Simulation summary

[SevenNet-l3i5+D3(BJ) (machine-learned potential)] Ga4Se3S (Pm) (remark: without LO-TO splitting): ω_max(Γ) = 299 cm⁻¹; vs observed: Ga4Se3S (alloy, P-6m2): highest zone-centre phonon 324.9 cm⁻¹ (300 K, Raman scattering)
[DFT-PBE] Hg2CdTe3 (C2), +1.2% biaxial strain in the (001) plane: a = 8.031 angstrom, b = 4.924 angstrom, c-axis length = 10.45 angstrom, ρ = 7.226 g/cc, average nearest-neighbor distance = 2.749 angstrom, shortest center-to-vertex distance in the Hg coordination polyhedron = 2.726 angstrom